Computed values

BaO₆SrTi₂ (P4/mmm, #123); GGA-PBEsol (remark: without LO-TO splitting); top optical phonon: 753 cm⁻¹
Sr2PdO3 (Immm); r²SCAN (remark: without LO-TO splitting); top optical phonon: 628 cm⁻¹
VW (Cmmm, #65); LDA (remark: without LO-TO splitting); top optical phonon: 288 cm⁻¹
Cd₂GeMg₂O₈Si (Imm2, #44); MACE-MPA-0 (machine-learned potential) (remark: without LO-TO splitting); top optical phonon: 763 cm⁻¹
layered perovskite O₄Sr₂Ti, (100) plane strained biaxially by +0.75%; PET-MAD-S 1.6+D3(BJ) (machine-learned potential) (remark: without LO-TO splitting); top optical phonon: 560 cm⁻¹ [experiment: unstrained O4Sr2Ti (I4/mmm): highest zone-centre phonon = 578 cm⁻¹ (powder, Raman)]
InBN2 (P-6m2); rev-vdW-DF2 (remark: without LO-TO splitting); top optical phonon: 885 cm⁻¹
tetragonal WSi2 (I4/mmm), -2.4% uniaxial strain along [001]; GGA-PBE (remark: without LO-TO splitting); top optical phonon: 472 cm⁻¹ [experiment: WSi2 (I4/mmm): highest zone-centre phonon = 450 cm⁻¹ (film, Raman scattering)]
Ag₃Br₂Cl (P3̄m1, #164); GGA-PBE (remark: without LO-TO splitting); top optical phonon: 153 cm⁻¹